Computed values

Calculations on hexagonal GaN [P6_3/mmc, hexagonal] with SevenNet-l3i5 (machine-learned potential) yield a volume of 11.3 Å³/atom. Experiment gives GaN (P63mc) a volume of 11.52 Å³/atom (diffraction). With PBE, we obtain for C15 Al2Sc a volume of 18.2 Å³/atom. With PBEsol, we obtain for Al4As3Sb [R3m] (+2.4% biaxial strain in the (10-10) plane) a volume of 25.2 Å³/atom. Calculations on rhombohedral AlYO3 [R-3c, rhombohedral] (+1.5% biaxial strain in the (0001) plane) with LDA yield a volume of 10.0 Å³/atom. As measured, unstrained AlYO3 (P63/mmc) has a volume of 12.34 Å³/atom (diffraction). With rev-vdW-DF2, we obtain for PbSiCSn [P3m1] (at 2 GPa) a volume of 19.7 Å³/atom. With PBE, we obtain for monoclinic Ti5ZrN4O6 [Cm, monoclinic] (+0.5% biaxial strain in the (001) plane) a volume of 12.2 Å³/atom. Calculations on WNi2Cu [Fm-3m] with PBEsol yield a volume of 11.9 Å³/atom. Calculations on rock salt CsCl with PBE yield a volume of 44.3 Å³/atom. Experimentally, it has a volume of 43.24 Å³/atom (diffraction). Calculations on tetragonal ZnNiLa2Sb4 [P-4m2, tetragonal] with PBE yield a volume of 25.3 Å³/atom. Calculations on orthorhombic Ru8LaGd2C6 [Fmmm, orthorhombic] with PBE+U yield a volume of 13.2 Å³/atom. With r2SCAN, we obtain for tetragonal Co3Ru3MoTi [P4mm, tetragonal] (at 6 GPa) a volume of 12.4 Å³/atom. Calculations on hexagonal CsMgCl3 [P63/mmc] (-3.6% biaxial strain in the (0001) plane) with SevenNet-l3i5 (machine-learned potential) yield a volume of 28.1 Å³/atom. Calculations on tetragonal RuBaO2Se [P4/mmm, tetragonal] (at 15 GPa) with PET-OMat-S (machine-learned potential) yield a volume of 15.9 Å³/atom. Calculations on monoclinic SnSi5C6 [C2, monoclinic] with r2SCAN yield a volume of 11.1 Å³/atom. With r2SCAN, we obtain for zinc-blende AlAs [F-43m] (+0.8% biaxial strain in the (110) plane) a volume of 23.1 Å³/atom. Experimentally, unstrained AlAs (F-43m) has a volume of 22.67 Å³/atom (diffraction). With PBEsol, we obtain for Co [Fd-3m] a volume of 10.9 Å³/atom. Experimentally, Co (Fm-3m) has a volume of 11.13 Å³/atom (diffraction).